DFT results

Within HSE06, a two-dimensional structure of ordered InSe₀.₅S₀.₅ (R3m) (4 layers) (remark: doubtful) is found to have an electron affinity (EA) of 4.27 eV.
Within PBE+D3(BJ), the (100) face of MgSiO₃ (C2/m) (12.6 Å film) is found to have an electron affinity (EA) of 3.25 eV.
The (112̄0) face of BeMgO₂ (P3m1) (9.1 Å film) was studied in r2SCAN, where its electron affinity (EA) equals 1.50 eV.
Within r2SCAN, the (010) face of Sb₂SSeTe (P2₁/m) (8.1 Å film) is found to have an electron affinity (EA) of 3.75 eV.
Within PBE0@PBE, the (001) face of monoclinic Li₂CO₃ (8.4 Å film) is found to have an electron affinity (EA) of 0.44 eV.
The (100) face of GaAl₂P₃ (I4̄m2) (5.8 Å film) was studied in HSE06@PBE, where its electron affinity (EA) equals 4.94 eV.
A two-dimensional structure of ordered Mg₀.₅Zn₀.₅Cl₂ (C2/m) (2 layers) was studied in HSE06@PBE, where its electron affinity (EA) equals 2.98 eV.
A sheet of W2S3Se (Pmn21) (1 layer) was studied in HSE03 (remark: doubtful), where its electron affinity (EA) equals 3.37 eV.
The (0001) surface of GaAlO3 (R-3) (4.4 Å film) was studied in HSE06@PBE, where its electron affinity (EA) equals 2.64 eV.
Within HSE06@PBE, the (10-10) surface of KAgBr2 (P-3m1) (3.7 Å film) is found to have an electron affinity (EA) of 2.72 eV.
Within r2SCAN, the (112̄0) face of ordered In₀.₅Al₀.₅P₀.₅Sb₀.₅ (R3m) (10.7 Å film) is found to have an electron affinity (EA) of 4.14 eV.
The (100) face of InGa₂As₃ (Imm2) (8.2 Å film) was studied in r2SCAN+D3(BJ)-ATM, where its electron affinity (EA) equals 3.83 eV.
Within PBEsol, the (010) face of ordered Mg₀.₂₅Cd₀.₂₅Zn₀.₅O (Cm) (5.0 Å film) is found to have an electron affinity (EA) of 4.21 eV.
A two-dimensional structure of rhombohedral InSe (2 layers) was studied in r2SCAN, where its electron affinity (EA) equals 4.42 eV. As measured, InSe (layered, R3m) has an electron affinity of 4.45 eV (few layers).
Within revPBE, the (100) face of ordered Si₀.₅Ge₀.₅O₂ (Cmmm) (12.3 Å film) is found to have an electron affinity (EA) of 5.35 eV.
Within PBE, the (010) face of alumotantite (AlTaO₄) (11.3 Å film) is found to have an electron affinity (EA) of 3.68 eV.
The (110) face of argutite (GeO₂) (6.3 Å film) was studied in r2SCAN+D3(BJ)-ATM, where its electron affinity (EA) equals 5.81 eV.
The (0001) face of InGaO₃ (R3̄) (18.8 Å film) was studied in PBE, where its electron affinity (EA) equals 4.40 eV.
The (001) surface of CaC2 (I4/mmm) (12.7 Å film) was studied in LDA, where its electron affinity (EA) equals 4.65 eV.
Within PBE0@PBE, the (010) face of Ga₂AlN₃ (Immm) (8.3 Å film) is found to have an electron affinity (EA) of 2.83 eV.
Within vdW-DF2, the (010) face of ordered In₀.₅Ga₀.₅N (Cm) (8.4 Å film) is found to have an electron affinity (EA) of 4.94 eV.
The (10-10) surface of PbCa2F6 (P-3m1) (6.8 Å film) was studied in PBE0@PBE, where its electron affinity (EA) equals 1.49 eV.
The (112̄0) face of PbSb2O6-type CaSb₂O₆ (P3̄1m) (7.9 Å film) was studied in PBE, where its electron affinity (EA) equals 5.38 eV.
The (111) surface of Cu2O (Pn-3m) (7.3 Å film) was studied in PBEsol, where its electron affinity (EA) equals 4.26 eV. In the lab, Cu2O (cuprite, Pn-3m) shows an electron affinity of 3.3 eV (approximate).
The (101̄0) face of wurtzite GaP (13.2 Å film) was studied in PBE, where its electron affinity (EA) equals 3.87 eV. As measured, GaP (cubic, F-43m) has an electron affinity of 4 eV.
The (100) surface of BaSrO4 (Pmn21) (7.6 Å film) was studied in HSE06@PBE, where its electron affinity (EA) equals 0.80 eV.
A two-dimensional structure of Bi₂Te₃ (R3̄m) (2 layers) was studied in LDA, where its electron affinity (EA) equals 4.75 eV. In the lab, Bi2Te3 (R-3m) shows an electron affinity of 5.2 eV.
Within r2SCAN+D3(BJ), a two-dimensional structure of InTe (P6₃/mmc) (1 layer) is found to have an electron affinity (EA) of 3.71 eV.
Within WC, the (112̄0) face of ordered GeS₀.₂Se₀.₄Te₀.₄ (R3m) (6.0 Å film) is found to have an electron affinity (EA) of 4.43 eV.
Within MS2, a two-dimensional structure of MoSSe (P3̄m1) (1 layer) (remark: doubtful) is found to have an electron affinity (EA) of 4.43 eV.
Within PBE, the (010) face of ordered BiSbSe₀.₅Te₂.₅ (Cm) (6.4 Å film) is found to have an electron affinity (EA) of 4.41 eV.
The (100) face of HfO₂ (P4₂/nmc) (8.9 Å film) was studied in revPBE, where its electron affinity (EA) equals 1.73 eV. Measurements on HfO2 (phase not stated) find an electron affinity of 2.7 eV.